DFT results

Formula & Space group & Case & Method & Calculated energy band gap [eV] & expt. \\
\hline
Sb2SSeTe & R3m, rhombohedral & - & GW (G₀W₀@PBE) & 0.63 & - \\
LiCa2LaTi4O12 & I4/mmm, tetragonal & at 4 GPa & B3LYP & 3.80 & - \\
NaCl-type LiH & - & under biaxial strain of -1% in the (001) plane & GW (G₀W₀@PBE) & 4.67 & - \\
GeTiO4 & P312, trigonal & lattice parameters set to GeSiO4 values & PBE0 & 6.66 & - \\
Sr3Fe2O5Br2 & I4/mmm, tetragonal & under uniaxial strain of +2.25% in the [001] direction & PBE+D3(BJ) & 0.00 & - \\
CsCl-type PbSe & - & - & DFT-PBEsol & 0.00 & PbSe (halite, Fm-3m): band gap = 0.26 eV (298 K) \\
Be & P63/mmc, hexagonal & at 4 GPa & r2SCAN+rVV10 & 0.00 & Be (P63/mmc) at ambient pressure: band gap = 0 eV (a metal, no gap) \\
Cd3TeS2 & Cmc21, orthorhombic & - & HSE06@PBE & 1.77 & - \\
monoclinic NaOH & - & - & GW (G₀W₀@PBE) & 5.66 & - \\
Cs3Bi & P63/mmc & - & revTPSS & 0.00 & Cs3Bi (phase not stated): band gap = 0.5 eV \\
TiPtCo2Si4 & Pm, monoclinic & at 10 GPa & revPBE & 0.00 & - \\
cubic BaCl2 & - & under uniaxial strain of +0.5% in the [001] direction & DFT (LDA) & 5.27 & - \\
TiSiO4 & Cmmm & - & GW (G₀W₀@LDA) & 2.78 & - \\
WMo3 & Cmmm & - & DFT-PBE & 0.00 & - \\
perovskite SrVO3 & - & - & SCAN & 0.00 & - \\
BaAl2TiO6 & P4/mmm, tetragonal & - & LDA (VWN) & 0.40 & - \\